Ba₄Tl₃InAs₄ (Cm) by DFT-LDA (remark: doubtful: it includes the strain energy of another functional's geometry) → E_f -0.75 eV/atom
ordered Sn₀.₃₇₅Si₀.₁₂₅Ge₀.₅ (Cm), +3% strain applied along the [001] axis by r²SCAN → volume per atom 27.4 Å³/atom
HfNb3AuIn (P1) by HSE → theoretical band gap 0.00 eV
Al₂Se₅ (I4/m), +2% strain applied along the [100] axis by r²SCAN → volume per atom 25.8 Å³/atom
ordered In₀.₆Ga₀.₄As (R3m), (0001) in-plane biaxial strain of +1.5% by N12 (remark: doubtful: the gap is so narrow that the bands may be crossed or inverted) → theoretical lowest direct band-gap energy E_dir 0.040 eV
AgAlSeTe (I2₁2₁2₁) by PET-OMAD-S (machine-learned potential) (remark: without LO-TO splitting) → highest-frequency Γ mode without LO–TO splitting 334 cm^-1
CaCo₂Si₂N (I4/mmm) by MACE-MPA-0 (machine-learned potential) → Voigt–Reuss–Hill shear modulus 63.45 GPa, Young's modulus E in the Hill approximation 163.5 GPa, C11 167.3 GPa, C12 84.56 GPa, C13 103.6 GPa, C33 292.6 GPa
AgAlTe₂ (Pmn2₁), (100) in-plane biaxial strain of -0.8% by r²SCAN → volume per atom 30.8 Å³/atom [experiment: unstrained AgAlTe2 (I-42d): volume 29.31 Å³/atom (diffraction)]